DFT results

Pb3SnTi2O9 [Cmmm, No. 65], at 1.5 gigapascals | DFT (PBEsol) | calculated band gap Eg 2.32 eV
InScAl2N4 [Pm] | DFT (PBE) | calculated band gap Eg 2.12 eV
Ba2LiScO4 [P4/mmm, No. 123], (001)-plane biaxial strain: +1% | HSE06 hybrid DFT | calculated band gap Eg 3.08 eV
rock-salt indium nitride, sheared by +0.75% between the [110] and [001] axes | DFT-LDA (remark: doubtful: the gap is so narrow that the bands may be crossed or inverted) | calculated band gap Eg 0.13 eV; vs experiment: unstrained InN (phase not stated): band gap 0.7 eV (typical value)
Cd5SeTe4 [R3m, No. 160] | DFT (PBE) | calculated band gap Eg 0.43 eV; vs experiment: Cd5SeTe4 (alloy, F-43m): band gap 1.43 eV (photoluminescence)
CuAu-ordered InGaSb2, +2.4% strain along the [100] axis, no transverse cell relaxation | DFT (PBE) | calculated band gap Eg 0.00 eV; vs experiment: unstrained Ga0.5In0.5Sb (alloy, F-43m): band gap 0.43 eV
Al4Se3S [P3m1] | HSE06 hybrid DFT | calculated band gap Eg 1.94 eV
HfZr2MoO8 [Pmm2, No. 25] | DFT (PBEsol) | calculated band gap Eg 0.34 eV
Hf3NbTi2C6 [C2/m, No. 12], (001)-plane biaxial strain: +0.5% | DFT (PBE) | calculated band gap Eg 0.00 eV
Mg4SeTe3 [P3m1, No. 156], (0001)-plane biaxial strain: +0.5% | revPBE | calculated band gap Eg 2.11 eV
CrTiCN [Pmmm, No. 47] | r2SCAN meta-GGA | calculated band gap Eg 0.00 eV
Re3Co3Pt2 [P-6m2, No. 187], sheared by +1.5% between the [11-20] and [0001] axes | DFT (PBEsol) | calculated band gap Eg 0.00 eV